Compound, Space group, Case, Functional, Remark, Result, measured
NiMoTi3, "Cmcm, No. 63", -, "r2SCAN, for the best-conducting or the mean polarisation", above a zero of ε1 at 0.96 eV that is too damped to count, energy of the lowest plasmon for the best-conducting or the mean polarisation 10.38 eV, -
Nb8InC4, C2/m, -, r2SCAN, -, shear modulus 94 GPa; Young's modulus 245 GPa, -
L12 AgCu3, -, -, r2SCAN, -, density 9.58 g/cm³; energy above competing phases 101 meV/atom; cohesive energy 3.54 eV/atom; states at Fermi level 0.29 per eV per atom, -
Al6WO12, R-3, -, r2SCAN, -, lattice thermal conductivity along a at 300 K by the Boltzmann equation in r2SCAN 6.03 W/(m K); lattice thermal conductivity along b at 300 K by the Boltzmann equation in r2SCAN 6.03 W/(m K); lattice thermal conductivity along c at 300 K by the Boltzmann equation in r2SCAN 7.16 W/(m K); free path beyond which half of the heat is carried at 300 K by the Boltzmann equation in r2SCAN 25.9 nm; mean lattice thermal conductivity with one isotope of each element at 300 K by the Boltzmann equation in r2SCAN 6.42 W/(m K); share of the heat-carrying phonons' scattering that is by four-phonon collisions at 300 K by the Boltzmann equation in r2SCAN 3.3 %, -
Rb2Sb3Te6, "C2/m, No. 12", -, r2SCAN+rVV10, -, bulk modulus 24 GPa, -
Bi3Te2, "R-3m, No. 166", -, r2SCAN+rVV10, -, magnetic moment 0.0 μB per atom, -
Sc5O5N, "C2/m, No. 12", -, PBEsol, -, phonon-limited resistivity at 300 K along the best direction 14.00 μΩ cm; ratio of the highest to the lowest resistivity by direction 1.74; phonon-limited resistivity at 77 K by Ziman's formula 0.67 μΩ cm; rise of the phonon-limited resistivity with temperature at 300 K 0.489 % per K; Drude lifetime of the electrons at 300 K 14.2 fs; plasma energy in PBEsol 4.40 eV, -
ScMg3O4, "Cmmm, No. 65", -, r2SCAN, -, formation energy -2.9 eV per atom, -
Ti3MgLa2Ca2O12, "P1, No. 1", -, r2SCAN+rVV10, -, shear modulus 96 GPa; Young's modulus 244 GPa, -
stillwellite (CeSiBO5), "P3_1, No. 144", -, Boltzmann equation in r2SCAN, without scattering by spins, ratio of the best direction's lattice thermal conductivity to the worst's at 300 K by the Boltzmann equation in r2SCAN 1.73; lattice thermal conductivity in r2SCAN at 300 K in the worst direction 3.54 W/(m K); mean lattice thermal conductivity at 300 K by the Boltzmann equation in r2SCAN 4.40 W/(m K), -
BaSiTeO6, "P312, No. 149", -, r2SCAN, -, bulk modulus 117 GPa, -
Y2Sc2Hg2O, I4/mmm, -, r2SCAN, -, shear modulus 42 GPa; Young's modulus 109 GPa, -
Th5GeSe4, Immm, (011) surface, r2SCAN, -, surface energy 1.0 J/m², -
β-Al2TiO5, Cmcm, -, HSE06, -, magnetic moment 0.0 μB per atom, -
Mg2HgZnS4, I-42m, -, DD-r2SCANH with spin-orbit coupling, -, excess of the least direct gap over the band gap by DD-r2SCANH 0.00 eV, -
MgZn2Te3, Cc, -, Boltzmann equation in r2SCAN, -, "ratio of the best direction's lattice thermal conductivity to the worst's at 300 K by the Boltzmann equation in r2SCAN 1.10; lattice thermal conductivity in its worst direction at 300 K by the Boltzmann equation in r2SCAN 11.57 W/(m K); mean width of the phonons, as a share of their frequency, in r2SCAN at 300 K 1.0 %; mean lattice thermal conductivity in r2SCAN at 300 K 12.03 W/(m K)", -
HgMgTe2, "R3m, No. 160", -, "a photodiode's simulation (drift-diffusion, with HSE06's gap and AMSET on r2SCAN's bands)", -, photodiode bandwidth 9.17 GHz; bandwidth-efficiency product 9.17 GHz; saturation current density 883.8 A/cm²; quantum efficiency at 355 nm 100 %, -
L10 NiFe, "P4/mmm, No. 123", -, r2SCAN, -, magnetic moment 1.8 μB per atom, "Fe0.5Ni0.5 (alloy, Fm-3m): saturation moment per atom = 1.69 μB (experimental value quoted from Swartzendruber et al.)"
calciotantite (Ta4CaO11), -, -, DD-r2SCANH with spin-orbit coupling, -, calculated band gap 5.7 eV, band gap = 4.5 eV (optical transmission)
Au2Ca5, "C2/c, No. 15", -, r2SCAN, -, shear modulus 12 GPa; Young's modulus 32 GPa, -
BaLaBi, I4/mmm, "gap: HSE06, wavelength: 365, period: 100, width: 30, height: 150", "PBEsol, with independent particles", -, film's refractive index n at 365 nm 2.35; film's extinction coefficient k at 365 nm 2.32, -
PtGeS, Pca21, -, HSE06, -, calculated band gap 1.4 eV, -
ZnMg3O4, "Pm-3m, No. 221", -, PBE0, -, band gap by PBE0 4.95 eV, -
NiMn2V3As6O24, "R3, No. 146", -, Boltzmann equation in r2SCAN+U, -, "share of the lattice thermal conductivity that is tunnelling between modes at 300 K by the Boltzmann equation in r2SCAN+U 40.40 %; mean width of the phonons, as a share of their frequency, at 300 K by the Boltzmann equation in r2SCAN+U 4.26 %", -